First-principles data

| Crystal | Symmetry | System | Method | Remark | Result | expt. |
|---|---|---|---|---|---|---|
| MoIn2O6 | P42/mnm, tetragonal | - | DFT-PBE | without LO-TO splitting | highest-frequency Γ mode without LO–TO splitting 766 cm⁻¹ | - |
| antifluorite Rb2Se | Fm-3m, cubic | (110) biaxial strain, ε∥ = +2.4%, ε⊥ = 0 | PET-MAD-S 1.6 (machine-learned potential) | - | total energy per atom referenced to zero strain 5.056 meV/atom; mean in-plane normal stress in the tension-positive convention 0.735 GPa | - |
| Al2FeMn | P4/mmm, tetragonal | - | DFT-PBEsol | - | net spin moment 0.63 Bohr magnetons per atom | Al2FeMn (alloy, Pm-3m): saturation moment per atom = 0.44 μB (2 K, SQUID) |
| MnP-type PdSi | Pnma, orthorhombic | -0.75% isotropic strain within the (001) plane | PET-OMAD-S (machine-learned potential) | - | total energy per atom referenced to zero strain 1.041 meV/atom; mean in-plane normal stress in the tension-positive convention -1.563 GPa | - |
| TiSnBa2O6 | P4/mmm, tetragonal | under an applied pressure of 16 GPa | DFT-HSE06 | - | calculated minimum vertical band gap 3.543 eV | - |
| ceria (CeO2) | Fm-3m, cubic | shear strain of +1.5% between the [110] and [001] directions | DFT-r2SCAN | - | total energy per atom referenced to zero strain 0.542 meV/atom; shear stress σs 0.838 GPa | - |
| In2AsAlN4 | Pm | - | DFT-PBE | doubtful: the gap is so narrow that the bands may be inverted | electron effective mass m* 0.33 m_0 | - |
| Zn2As2O7 | C2/m, monoclinic | - | MACE-MPA-0 (machine-learned potential) | - | E_f -1.44 eV/atom | - |
| TiMo4Cr3N8 | P3m1 | at 6 GPa | DFT-PBEsol | - | density of states within about 0.4 eV of the Fermi energy 0.524 states/eV per atom | - |
| InGaPBi | R3m, rhombohedral | - | PBE+D3(BJ) | without LO-TO splitting | highest-frequency Γ mode without LO–TO splitting 322 cm⁻¹ | - |
| ordered Cd0.6Zn0.4S | R3m, rhombohedral | uniaxial strain ε = +2% along [11-20] | DFT-PBE | - | calculated band gap 1.14 eV | - |
| Cu2CaO2 | I41/amd | - | DFT-PBE | - | density ρ 4.847 g cm⁻³; mean nearest-neighbour distance 1.952 Å; lattice constant a 5.343 Å; length of lattice vector c 9.562 Å; average of the 4 shortest interatomic distances from the Ca site 2.474 Å | - |
| 1T-NbTe2 | P-3m1, trigonal | shear strain of +1.12% between the [1-100] and [0001] directions | PBE+D3(BJ) | - | mean nearest-neighbour distance 2.788 Å; smallest first-neighbour distance of tellurium 2.788 Å; maximum first-shell Te–neighbour separation r_max 2.792 Å | - |
| ordered CdSe0.5Te0.5 | P3m1, trigonal | - | DFT-r2SCAN | - | atomic volume 32.0 Å³ per atom | - |
| α-CoSO4 | - | under an applied pressure of 1.5 GPa | DFT-PBE | - | net spin moment 0.50 Bohr magnetons per atom | - |
| Zn2CuIrY4 | R-3m, rhombohedral | - | DFT-r2SCAN | - | atomic volume 21.3 Å³ per atom | - |